Calculated properties

Task: estimate the derived from diffusion Monte Carlo on cohesion (with LDA's fixed nodes) and from the RPA on formation and cohesion (on r²SCAN's orbitals) result for BaSb2F12 (P-1).
Answer: RPA underestimation of the cohesive energy 0.24 eV atom⁻¹

Task: estimate the r²SCAN+rVV10 result for NiBSb2 (P2/m).
Answer: formation enthalpy 0.01 eV atom⁻¹

Task: estimate the r²SCAN result for MnCoB2 (Pmma).
Answer: net magnetization 0.00 μB per atom
Experiment gives Co0.5Mn0.5B (alloy, Pnma) a saturation moment per atom of 0.4245 μB (VSM).

Task: estimate the GGA-PBEsol result for Ca4CoMg (F-43m, no. 216).
Answer: net magnetization 0.00 μB per atom

Q: What does r²SCAN give for WNF (P63cm)?
A: The average volume per atom is 11.7 A^3/atom.

Q: What does r²SCAN+rVV10 give for IrMoO5 (P-1, no. 2)?
A: The net magnetization is 0.14 μB per atom.

Q: What does r²SCAN give for Ti9N (R-3m)?
A: The average volume per atom is 16.1 A^3/atom.

Task: estimate the r²SCAN result for Sr6GeRu3SbO18 (P1).
Answer: average volume per atom 12.8 A^3/atom

Task: estimate the r²SCAN result for Cu5MgO8 (P21/c, no. 14).
Answer: largest local moment 0.61 Bohr magnetons, magnetisation μ0M 0.00 T and energy of the lowest non-ferromagnetic order relative to the ferromagnetic state -4 meV per magnetic atom

Task: estimate the r²SCAN result for NiAs-type MgS.
Answer: mass density 2.65 g/cm^3, formation energy with respect to competing phases 32 meV atom⁻¹ and cohesive energy per atom 3.98 eV atom⁻¹
As measured, MgS (Fm-3m) has a cohesive energy of 185 kcal/mol (six-coordinate structure). As measured, MgS (cubic, Fm-3m) has a density of 2.68 g/cm³ (theoretical density).

Task: estimate the r²SCAN+U result for Ba2GaF7 (C2/c) (no spin).
Answer: formation enthalpy -3.74 eV atom⁻¹

Task: estimate the r²SCAN result for NbRuSb half-Heusler.
Answer: bulk modulus K 182 GPa

Task: estimate the r²SCAN+rVV10 result for La2FeS4 (P-1).
Answer: formation enthalpy -1.91 eV atom⁻¹

Q: What does r²SCAN+rVV10 give for TlSbSe2 (P21/m)?
A: The average volume per atom is 28.1 A^3/atom.
Measurements on TlSbSe2 (Cmmm) find a volume of 28.21 Å³/atom (diffraction).

Task: estimate the r²SCAN+U result for Li5Mn7O16 (R3, no. 146).
Answer: bulk modulus K 126 GPa

Task: estimate the r²SCAN result for HfLa2O5 (C2/c, no. 15).
Answer: shear modulus G 70 GPa and Young's modulus of elasticity 179 GPa

Q: What does r²SCAN give for Ba3Fe2O5Sc2Si2 (I4/mmm, no. 139)?
A: The theoretical band gap is 0.00 eV.

Q: What does r²SCAN+rVV10 give for AuHg2InTe4 (I-42m, no. 121)?
A: The formation enthalpy is -0.20 eV atom⁻¹.

Q: What does G0W0 with the Bethe-Salpeter equation (from r²SCAN) give for AlGaS3 (Pnma, no. 62)?
A: The theoretical optical bandgap at the G0W0/BSE level is 4.17 eV, the lowest G₀W₀-BSE excitation energy at Q = 0 is 4.19 eV and the theoretical excitonic binding energy entering the optical bandgap is 0.29 eV.

Q: What does r²SCAN+rVV10 give for As4CoNi3Sc (P21/m, no. 11)?
A: The formation enthalpy is -0.46 eV atom⁻¹.

Q: What does r²SCAN give for CsRbSc6In6(NO2)2F40 (P-1)?
A: The average volume per atom is 15.5 A^3/atom.

Task: estimate the r²SCAN result for Fe3MnN4 (P-43m, no. 215).
Answer: formation enthalpy -0.22 eV atom⁻¹

Task: estimate the HSE06 with spin-orbit coupling result for BiHgNa (Pnma, no. 62).
Answer: Eg (HSE06+SOC) 0.00 eV

Task: estimate the r²SCAN+rVV10 result for SSb2Se3Sn (Pmc21, no. 26).
Answer: average volume per atom 27.2 A^3/atom